Calculated properties

With PET-MAD-S 1.6 (machine-learned potential), we obtain for MgZn3S4 [Amm2] a volume per atom of 20 Å³/atom.
With GGA-PBEsol, we obtain for monoclinic GaAlO$_3$ [Cm] ((100) in-plane biaxial strain of -2.25%) a lattice parameter a of 12.34 Å, a b-axis length of 2.916 Å, a c-axis length of 5.594 Å, a density of 4.899 g/cm^3, a ⟨d$_{NN}$⟩ of 1.817 Å and a minimum first-shell distance around Ga of 1.813 Å.
With GGA-PBEsol, we obtain for hexagonal YGaO3 [P63cm] a bulk modulus B of 169 GPa.
Calculations on monoclinic CrVCN [Cm] with revTPSS (remark: not the ground state) yield an electronic DOS in a window of about ±0.4 eV centered on the Fermi energy of 0.693 states/eV per atom and a highest spin magnetic moment among all atomic sites of 1.639 μ_B.
Calculations on Fe2PtPdNi4 [Pmmm] (+2% biaxial strain in the (001) plane) with GGA-PBE yield a net magnetic moment μ of 1.2 μ_B/atom.
Calculations on trigonal WMoSSe$_3$ [P3m1] with HSE06 hybrid DFT yield a calculated energy gap of 1.2 eV.
With GW (G₀W₀@PBE), we obtain for orthorhombic GaAl$_3$As$_4$ [Amm2] ((100) in-plane biaxial strain of -2.4%) a calculated energy gap of 1.7 eV. Experimentally, unstrained Ga0.25Al0.75As (alloy, F-43m) has a band gap of 2.0 eV (300 K, indirect, Schottky barrier photoresponse).
With GGA-PBE, we obtain for NaLiTaNbO6 [R3] (-0.5% uniaxial strain along [1-100]) an electron effective mass of 1.35 m_0.
With GGA-PBEsol, we obtain for a two-dimensional crystal of MoWS$_4$ (remark: without LO-TO splitting) a maximum zone-center phonon frequency (no LO-TO splitting) of 460 1/cm.
Calculations on trigonal TiCu [P3m1] with MACE-MPA-0 (machine-learned potential) yield a C11 of 80.76 GPa, a C12 of 117.0 GPa, a C13 of 93.01 GPa, a C33 of 196.7 GPa and a C44 of 23.17 GPa.
With PBE0@PBE, we obtain for tetragonal LuAlO$_3$ (LuAP) [I4/mcm] a calculated energy gap of 6.6 eV.
With HSE03, we obtain for wurtzite InP [P63mc] a calculated E$_g$^dir of 1.151 eV. Experiment gives InP (P63mc) a band gap of 1.42 eV (nanostructure, 300 K, photoluminescence).
Calculations on tetragonal FeF$_2$ (iron(II) fluoride) [P4$_2$/mnm] with GGA-PBEsol yield a bulk modulus B of 112 GPa. In the lab, it shows a bulk modulus of 101 GPa (rutile, ultrasonic).
Calculations on B1 gallium arsenide (lattice parameters set to AlAs values) with GFN1-xTB (tight binding) (remark: without LO-TO splitting) yield a maximum zone-center phonon frequency (no LO-TO splitting) of 176 1/cm. Experiment gives unstrained GaAs (F-43m) a highest zone-centre phonon of 269 cm⁻¹ (far-infrared ellipsometry).
With rigid-ion Morse (force field), we obtain for monoclinic Mg$_4$Zn$_3$O$_7$ [Cm] a G$_H$ of 105.8 GPa, an E$_{VRH}$ of 264.6 GPa, a ν$_H$ of 0.251, a polycrystalline longitudinal elastic wave velocity v$_l$ of 7.852 km s⁻¹, a S-wave velocity of the polycrystalline material of 4.528 km s⁻¹ and a Debye temperature from elastic constants of 711.2 K.
Calculations on a two-dimensional crystal of PbI$_2$ (lead iodide) with HSEsol yield a valence band maximum below the vacuum level of 7.1 eV.
Calculations on tetragonal CdF$_2$ (cadmium fluoride) [P4$_2$/mnm] with GGA-PBEsol (remark: doubtful) yield a direction-averaged hole mass m$_h$ (harmonic mean) of 2.448 m_0.
Calculations on monoclinic Ga$_2$AlN$_3$ [Cm] (under biaxial strain of +1.5% in the (001) plane, other dimensions fixed) with GGA-PBE yield a strain-induced change in total energy of 6.411 meV/atom and an average of the two in-plane principal stresses (tension taken as positive) of 6.000 GPa.
Calculations on stephanite (Ag$_5$SbS$_4$) ((010) in-plane biaxial strain of -1%) with GGA-PBEsol yield a volume per atom of 20 Å³/atom. Experiment gives unstrained Ag5SbS4 (Cmc21) a volume of 21.06 Å³/atom (diffraction).
With MACE-MPA-0 (machine-learned potential), we obtain for tetragonal FeMn$_2$Ni [P4/mmm] (remark: without LO-TO splitting) a maximum zone-center phonon frequency (no LO-TO splitting) of 245 1/cm.
Calculations on 8H-zinc sulfide [P6$_3$mc] ((0001) in-plane biaxial strain of -1.6%) with DFT-LDA yield a direction-averaged hole mass m$_h$ (harmonic mean) of 0.418 m_0. Experimentally, unstrained ZnS (phase not stated) has a hole mass of 0.59 m_e.
With GGA-PBEsol, we obtain for ScYGaN3 [Cm] an electron effective mass of 0.31 m_0.
With MACE-MPA-0 (machine-learned potential), we obtain for Sr2RuO2S2 [I4/mmm] a C44 of 29.12 GPa.
Calculations on orthorhombic Ge$_5$Si [Imm2] with DFT-LDA yield a volume per atom of 22 Å³/atom.
Calculations on stannite copper zinc germanium selenide [I$\bar{4}$2m] (4 GPa) with GGA-PBE yield a dilatation ΔV/V of -5.699 %.
With r2SCAN meta-GGA, we obtain for Mo2P3F3 [Cmmm] (at 6 GPa) a lattice parameter a of 8.476 Å, a b-axis length of 9.223 Å, a c-axis length of 3.932 Å, a density of 3.694 g/cm^3, a ⟨d$_{NN}$⟩ of 2.096 Å and a minimum first-shell distance around Mo of 1.979 Å.
Calculations on cubic Rb$_2$TlFeF$_6$ [Fm$\bar{3}$m] with PBE+U yield a highest spin magnetic moment among all atomic sites of 4.410 μ_B.
With LAK, we obtain for tetragonal Ta$_2$Nb$_2$CN$_3$ [I4/mmm] (7.5 GPa) an electronic DOS in a window of about ±0.2 eV centered on the Fermi energy of 0.438 states/eV per atom.
Calculations on tetragonal Pb$_2$ZrSnO$_6$ [P4/mmm] with GGA-PBE yield an electron effective mass of 0.28 m_0.
Calculations on Ru4GeSi3 [R3] (-1.5% biaxial strain in the (0001) plane) with r2SCAN meta-GGA yield a volume per atom of 13 Å³/atom.
Calculations on hexagonal ZrCo$_6$Ge$_3$Si$_3$ [P$\bar{6}$m2] (3 GPa) with r2SCAN meta-GGA yield a volume per atom of 12 Å³/atom.
With PBE0, we obtain for tetragonal Sr$_2$ZrTiO$_6$ [P4/mmm] (10 GPa) a calculated energy gap of 4.7 eV.